Computed values

When unstrained O4WZn (P2/c) is measured, the volume is 11.03 Å³/atom (diffraction). When sanmartinite (O4WZn) ((010)-plane biaxial strain: -2%) is calculated with PBEsol, the atomic volume is 10.8 Å3/atom.
When Co5FePd (space group R3m) (ε_[11-20] = -1.6%, uniaxial) is calculated with EAM (force field), the atomic volume is 11.8 Å3/atom.
When IrSi (Pnma) is measured, the volume is 13.99 Å³/atom (diffraction). We ran rMS-RPBEl on IrSi (space group Pm-3m) and found that its atomic volume is 13.2 Å3/atom.
We ran AM05 on stannite CdCu2S4Sn (space group I-42m) and found that its atomic volume is 21.0 Å3/atom.
In experiments on unstrained HfO2 (P21/c), the volume is 11.53 Å³/atom (diffraction). We ran PBEsol on baddeleyite-type HfO2 ((001)-plane biaxial strain: -1.5%) and found that its atomic volume is 11.1 Å3/atom.
When As2CdSi (space group Fdd2) is calculated with PBEsol, the atomic volume is 23.8 Å3/atom.
We ran r²SCAN on Ag2RbSe2Tl (space group P-3m1) and found that its atomic volume is 27.9 Å3/atom.
When In2PbFeCl6 (space group R-3) is calculated with MACE-MPA-0 (machine-learned potential), the atomic volume is 29.4 Å3/atom.
We ran r²SCAN on YAg7O12 (space group Im-3) and found that its atomic volume is 11.9 Å3/atom.
In experiments on NiTi (P21/m), the volume is 13.69 Å³/atom (diffraction). When B2 NiTi is calculated with MEAM (force field), the atomic volume is 13.5 Å3/atom.
We ran PBEsol on LaCaPO (space group R-3m) and found that its atomic volume is 22.1 Å3/atom.
We ran r²SCAN on As4BGaRb6 (space group C2) and found that its atomic volume is 38.0 Å3/atom.